{"formula": "Ca2Nb2O7", "sg": "C2/m, #12", "xc": "MACE-MPA-0 (machine-learned potential)", "volume [Å3/atom]": 16.7, "experimental value": "Ca2Nb2O7 (Pna21): volume 12.72 Å³/atom (diffraction)"}